First-principles data

According to PBEsol, tetragonal Bi2 O1 Sr1 Ti2 [No. 123] has a bulk modulus of 73 GPa. According to RPBE, the (510) surface of Mn3Pd7 [C2/m] (remark: on (510), next to Mn and Pd) has a barrier to splitting adsorbed O2 in RPBE of 0.714 eV and an energy of O2's fragments side by side in RPBE of -2.99 eV. At the r2SCAN+rVV10 level, the monoclinic In1 O6 V2 (2 0 1) surface [No. 12] shows a surface energy of 0.99 J/m². At the r²SCAN level, a neutral vacancy on the Hf sublattice (VHf) in hexagonal Ga1 Hf1 Pd2 [No. 194] shows a change of the net moment by a vacancy of 0.00 μB. According to PBEsol, tetragonal Al1 Mg4 Sc3 [No. 99] has a bulk modulus of 51 GPa. According to PBEsol, the (01-18) surface of Sc3SbTe2 [R-3m] has a surface energy of 0.78 J/m². When Ta (P-421m) is measured, the volume is 18.34 Å³/atom (diffraction). According to r²SCAN, hexagonal tantalum [No. 194] (no spin) has a volume of 18.6 Å³ per atom. At the r2SCAN+rVV10 level, tetragonal Ba1 Pt1 Sn3 [No. 107] shows a density of 8.56 g/cm³, an energy above competing phases of -70 meV/atom, a cohesive energy of 4.51 eV/atom and a states at Fermi level of 0.34 per eV per atom. At the r²SCAN level, orthorhombic Au1 N1 Sr2 [No. 63] shows a density of 6.82 g/cm³, an energy above competing phases of 3 meV/atom, a cohesive energy of 3.70 eV/atom and a states at Fermi level of 0.08 per eV per atom. According to HSE06, Al2GeTe [P-4m2] has a calculated band gap of 0.99 eV. At the r2SCAN, from the Fermi surface level, Co7Ni3 [Amm2] shows a mean plasma frequency of 6.58 eV. At the r²SCAN level, monoclinic Bi2 Ca1 O4 [No. 12] shows a calculated least direct gap of 2.49 eV and a calculated band gap with spin-orbit coupling of 2.17 eV. According to r²SCAN, cubic Fe14 Ge1 V1 [No. 221] has a formation energy of -0.05 eV per atom. At the r2SCAN+rVV10 level, orthorhombic Al2 Ca5 Sb6 [No. 55] shows a volume of 28.9 Å³ per atom. At the HSE06 level, tetragonal Cd2 Cu1 Ga1 Se4 [No. 121] shows a calculated least direct gap of 1.36 eV. According to r2SCAN+rVV10, the hexagonal Cu1 Ra1 (0001) surface [No. 194] has a surface energy of 0.29 J/m². At the G0W0 with spin-orbit coupling level, Mg2CdSe3 [Cmc21] shows a calculated band gap of 3.54 eV. According to r²SCAN, the orthorhombic Ag5 Tl1 Y6 (0 1 0) surface [No. 65] has a work function of 3.39 eV. According to r²SCAN, rhombohedral Bi1 Mg1 O3 [No. 146] has a density of 7.43 g/cm³, an energy above competing phases of 78 meV/atom and a cohesive energy of 4.26 eV/atom. According to r²SCAN, the orthorhombic La3 Ni2 Si3 (0 0 1) surface [No. 63] (no spin) has a surface energy of 0.97 J/m². At the HSE06 level, Cs2Te4O9 [I-42d] shows a volume of 20.3 Å³ per atom. At the r2SCAN+U level, monoclinic Cu16 Fe1 Mg7 O32 [No. 5] shows a shear modulus of 29 GPa and a Young's modulus of 78 GPa. At the r2SCAN+rVV10 level, the (11-20) surface of Hg4CdS5 [P3m1] shows a semilocal electron affinity of 5.27 eV and a semilocal ionisation energy of 5.36 eV. According to r²SCAN, the monoclinic Mg15 O48 Ru1 Si16 (1 0 0) surface [No. 8] has a surface energy of 1.07 J/m².